DFT results

MgCd2ZnS4 [R3m], neutral antisite Zn on the Mg sublattice (Zn_Mg), calculated in a cell of 32 atoms
functional: DD-RSH-CAM
computed maximum gap around the Fermi energy: 3.145 eV
computed highest occupied to lowest unoccupied eigenvalue gap: 3.145 eV

Ag2TeS2Se [Cmc21], substitutional P impurity at the Se site (P_Se), 1/4 substitution
functional: DFT (PBEsol)
computed maximum gap around the Fermi energy: 0.506 eV
computed highest occupied to lowest unoccupied eigenvalue gap: 0.000 eV

Sr2UCu2S5 [C2/m], neutral Sr vacancy, 30-atom cell
functional: HSE06 hybrid DFT
computed maximum gap around the Fermi energy: 0.527 eV
computed highest occupied to lowest unoccupied eigenvalue gap: 0.527 eV
M_tot per cell: 4 Bohr magnetons
largest atomic spin magnetic moment: 1.704 Bohr magnetons

In5Al3P7As [R3m], neutral antisite As on the P sublattice (As_P) (site 2 of 7), calculated in a cell of 64 atoms
functional: r2SCAN+D3(BJ)-ATM
computed maximum gap around the Fermi energy: 1.146 eV
computed highest occupied to lowest unoccupied eigenvalue gap: 1.146 eV

CdZn3Se4 [Amm2], substitutional Sb impurity at the Se site (Sb_Se) (next to 2 Cd and 2 Zn), 1/16 substitution
functional: HSE06 hybrid DFT
remark: doubtful
computed maximum gap around the Fermi energy: 0.598 eV
experiment: CdZn3Se4 (alloy, F-43m): band gap = 2.46 eV (film, 15 K, photoluminescence)

BaCuPS4 [I-4], neutral vacant Cu site (Vac_Cu), calculated in a cell of 28 atoms
functional: HSE06 hybrid DFT
computed maximum gap around the Fermi energy: 3.206 eV
computed highest occupied to lowest unoccupied eigenvalue gap: 0.000 eV

NaSrCuF6 [P312], neutral vacant F site (Vac_F), calculated in a cell of 27 atoms
functional: DFT (PBEsol)
computed maximum gap around the Fermi energy: 3.176 eV
computed highest occupied to lowest unoccupied eigenvalue gap: 0.000 eV

RaI4 [P-1], Te substituting for I (site 2 of 4), 1 in 24
functional: HSE06 hybrid DFT
remark: doubtful: the cells may differ in a second way, such as a distortion that only some of them made, so their differences needn't come from the stated change
computed maximum gap around the Fermi energy: 1.573 eV
computed highest occupied to lowest unoccupied eigenvalue gap: 1.573 eV

chalcopyrite CuBS2
functional: HSE06 hybrid DFT
computed maximum gap around the Fermi energy: 2.789 eV
computed highest occupied to lowest unoccupied eigenvalue gap: 2.789 eV
experiment: band gap = 3.61 eV (powder, UV-Vis diffuse reflectance)

Cd2HgTe3 [Cm]
functional: CAM-B3LYP+SOC
computed maximum gap around the Fermi energy: 3.138 eV
computed highest occupied to lowest unoccupied eigenvalue gap: 3.138 eV

PbSn2S2Se [P21]
functional: TASK
computed maximum gap around the Fermi energy: 0.805 eV
computed highest occupied to lowest unoccupied eigenvalue gap: 0.805 eV

In5Ga3Te4Se4 [Pm]
functional: r2SCAN+D3(BJ)
computed maximum gap around the Fermi energy: 0.681 eV
computed highest occupied to lowest unoccupied eigenvalue gap: 0.681 eV